Simulation summary

LDA predicts that cubic cadmium telluride (+1% uniaxial strain along [001]) has a lowest optical phonon at the zone centre (negative if imaginary) of 152.7 cm⁻¹.
MACE-MPA-0 (machine-learned potential) predicts that NiSi [Pm-3m] (on the lattice of NiGa) has an elastic constant C11 of 98.95 GPa, an elastic constant C12 of 85.66 GPa and an elastic constant C44 of -3.26 GPa.
PBE+D3(BJ) gives W3MoS2Se6 [Pm] (+3% uniaxial strain along [010]) a volume of 19.6 Å³/atom.
MACE-MPA-0 (machine-learned potential) gives Mg7Zr [Fm-3m] a formation energy of 0.04 eV/atom.
PBEsol predicts that LaNaOS [P4/nmm] has a density of 4.502 g/cm³, a mean distance to the nearest neighbour of 2.545 Å, a lattice constant a of 4.073 Å, a lattice constant c of 9.336 Å and a mean distance from the Na site to its 8 nearest neighbours of 2.804 Å.
LDA predicts that GaAl3As4 [P-3m1] (-2.4% biaxial strain in the (11-20) plane) has a density of states within about 0.2 eV of the Fermi level of 0.284 states/eV per atom.
PBEsol+SOC predicts that thorium monophosphide (ThP) [Pm-3m] has a formation energy of -1.24 eV/atom. In experiments on ThP (Fm-3m), the formation enthalpy is -83.2 kcal/mol (single crystal, 298 K).
PBEsol predicts that HfWO5 [Pmc21] (remark: doubtful) has an electron effective mass of 0.96 m_e.
PBEsol predicts that GeSiN2O [P21] (+1% uniaxial strain along [010]) (remark: doubtful) has a longest distance from O to its first shell of neighbours of 1.779 Å.
PBEsol gives Hf5Al2C3 [R-3m] a volume of 15.5 Å³/atom.
PBEsol gives KLiMn3O6 [C2] (at 4 GPa) a largest spin moment on one atom of 3.404 μB.
PBEsol gives a sheet of Nb4Te3SSe4 (+3.2% uniaxial strain along a shortest lattice vector, other dimensions held) (remark: doubtful) a work function of 4.93 eV.
PBE gives theta-tantalum nitride (+3.6% uniaxial strain along [0001]) a mean transverse strain of -0.558 %.
r2SCAN gives κ-gallium oxide a density of 6.132 g/cm³, a mean distance to the nearest neighbour of 1.872 Å, a lattice constant a of 5.043 Å, a lattice constant b of 8.673 Å, a lattice constant c of 9.285 Å and a mean distance from the Ga site to its first shell of neighbours of 1.982 Å. When it is measured, a = 5.046, b = 8.702 Å (on the paper's own axes). When Ga2O3 (hexagonal) is measured, the density is 6440 kg/m³.
PET-OMat-S (machine-learned potential) predicts that HgIn2Te4 [Fmm2] has a volume of 37.1 Å³/atom. Experimentally, HgIn2Te4 (I-4) has a volume of 33.81 Å³/atom (diffraction).
PBEsol gives InSi2VO8 [I-4m2] a hole mass (harmonic mean over directions) of 2.125 m_e.
r2SCAN gives Sr4AlNbO8 [C2/m] a volume of 13.7 Å³/atom.
PBE predicts that LaSi2NbO8 [I-4m2] (+2.25% biaxial strain in the (001) plane, other dimensions held) has a calculated band gap of 2.11 eV.
MACE-MPA-0 (machine-learned potential) gives SnSi [Pmma] (-3% biaxial strain in the (010) plane) a volume of 26.4 Å³/atom.
PET-MAD-S 1.6 (machine-learned potential) predicts that Mg2Hg4S3Te3 [P3m1] has a shear modulus (Hill average) of 13.97 GPa, a Young's modulus (Hill average) of 38.06 GPa, an elastic constant C11 of 67.65 GPa, an elastic constant C12 of 33.83 GPa, an elastic constant C13 of 32.64 GPa and an elastic constant C33 of 81.40 GPa.
EAM (force field) gives NiCu2 [Fm-3m] an elastic constant C11 of 76.99 GPa, an elastic constant C12 of 116.0 GPa and an elastic constant C44 of -46.70 GPa.
r2SCAN gives Zn4Se3S [P-43m] a density of 5.030 g/cm³, a mean distance to the nearest neighbour of 2.392 Å, a lattice constant a of 5.595 Å and a mean distance from the Zn site to its 4 nearest neighbours of 2.423 Å.
HSE06@PBE gives tin dioxide (SnO2) [C2/c] a calculated band gap of 2.47 eV. In the lab, SnO2 (P42/mnm) shows a band gap of 3.6 eV (n-type).
r2SCAN+rVV10 predicts that Sc5InN6 [C2/m] (remark: doubtful: it includes the strain energy of another functional's geometry) has a formation energy of -1.90 eV/atom.